Simulation summary

compound, space group, system, functional, volume [Å³/atom], lab value
monoclinic Ni3 Pt1 Si4, Pm, -, rVV10, 13.3, -
NiSi2, Fm-3m, -, PBE, 13.5, volume 13.17 Å³/atom (diffraction)
Nb4AsP3, Pmm2, -0.75% uniaxial strain along [010], PBEsol, 15.9, -
monoclinic Cu2 Mo1 Na2 O6, C2, -, PBEsol, 12.2, -
Au3PTe4, I-42m, -, PBEsol, 29.0, -
brizziite (NaSbO₃), -, -, revPBE, 14.5, volume 12.92 Å³/atom (diffraction)
ZnMnS2, P3m1, -, MACE-MPA-0 (machine-learned potential), 21.2, -
calcite-type AlBO₃, -, -, PBEsol, 7.9, volume 7.91 Å³/atom (diffraction)